First-principles data

Be₂CuGaTe₄ [I4̄2m]
functional: LDA
volume: 23.6 Å³ per atom

Ru₃Zn [I4/mmm]
functional: HSE06
formation energy: 0.19 eV per atom

YNi₃Cu₂ [P6/mmm], -0.75% biaxial strain in the (0001) plane
functional: WC
theoretical band gap: 0.00 eV

ZnLaLuSiO₆ [R3]
functional: SevenNet-0 (machine-learned potential)
remark: without LO-TO splitting
highest zone-center phonon: 720 cm⁻¹

Ca4Au [Pm-3m]
functional: r2SCAN
volume: 38.8 Å³ per atom

In3Ga3As4Bi2 [P3m1]
functional: r2SCAN
lowest optical phonon at the zone centre (negative if imaginary): 20.20 cm⁻¹

Sc₃Zn₂Al [P3̄m1]
functional: PET-MAD-S 1.6 (machine-learned potential)
volume: 18.8 Å³ per atom

InGa₆As₅Sb₂ [Imm2], -2% biaxial strain in the (001) plane
functional: PBEsol
energy relative to the unstrained cell: 6.285 meV/atom
mean in-plane stress, positive in tension: -2.057 GPa

zinc-blende ZnO, -2.4% uniaxial strain along [110]
functional: CHGNet 0.3.0 (machine-learned potential)
volume: 12.3 Å³ per atom
lab value: unstrained ZnO (P63mc): volume 11.90 Å³/atom (293 K, diffraction)

SnFe₃Ge₂ [P6/mmm]
functional: r2SCAN+rVV10
theoretical band gap: 0.00 eV

CaLu₂O₄ [Cmcm]
functional: PBEsol
bulk modulus: 139 GPa

LaNiAgGa [R3m]
functional: PBEsol
remark: without LO-TO splitting
highest zone-center phonon: 203 cm⁻¹

Cu₃As₂O₈ [P1̄]
functional: HSE06
remark: not the ground state
lowest optical phonon at the zone centre (negative if imaginary): 92.32 cm⁻¹

HfNi₄Al₃ [P4/mmm]
functional: LDA
density of states within about 0.2 eV of the Fermi level: 0.473 states/eV per atom

Zn₅Cu₄ [I4/mmm], at 16 GPa
functional: PBEsol
density of states within about 0.2 eV of the Fermi level: 0.209 states/eV per atom

HfZr₂TiN₄ [Cmmm]
functional: MACE-MPA-0 (machine-learned potential)
shear modulus (Hill average): 131.1 GPa
Young's modulus (Hill average): 336.6 GPa
Poisson's ratio (Hill average): 0.284
longitudinal speed of sound in a polycrystal: 7.205 km/s
transverse speed of sound in a polycrystal: 3.959 km/s
elastic Debye temperature: 581.5 K